First-principles data

According to DFT (LDA), the rocksalt HfC (110) surface [Fm-3m] (9.7 Å thin film) has a density of states within about 0.2 eV of the Fermi level of 0.318 states/eV per atom.
At the DFT (PBEsol) level, a neutral N vacancy defect (next to 5 Hf and 1 Zr) in Hf4ZrN5 [I4/m] (30-site supercell, all Δμ = 0 relative to the elemental phases) shows a defect formation energy of 3.58 eV.
At the PET-OMat-S+D3(BJ) (machine-learned potential) level, Bi2ScSbS3Te3 [Cm] shows a bulk modulus of 28 GPa.
At the DFT (LDA) level, the WMoSi4 (100) surface [C2/m] (11.7 Å thin film) shows a density of states within about 0.2 eV of the Fermi level of 0.402 states/eV per atom.
Experimentally, K2NaAlF6 (Fm-3m) has a volume of 13.36 Å³/atom (diffraction). At the SevenNet-l3i5 (machine-learned potential) level, K2NaAlF6 [Fm-3m] shows a volume of 14.0 Å³ per atom.
At the HSE06@PBE level, the (010) surface of orthorhombic BaCl2 [Pnma] (4.7 Å film) shows a theoretical band gap of 7.09 eV.
According to DFT (r2SCAN), Nb incorporated on the Zr sublattice in ZrSi2 [C2/c] (1 out of 10) has a lattice constant a of 3.675 Å, a lattice constant b of 14.78 Å, a lattice constant c of 3.657 Å, a mean distance from the doped site to its 10 nearest neighbours of 2.769 Å and a change in volume per atom of -1.185 %.
At the PET-MAD-S 1.6 (machine-learned potential) level, a neutral W vacancy defect in beta-WSi2 (tungsten-rich, 27 atoms/cell) shows a defect formation energy of 2.11 eV.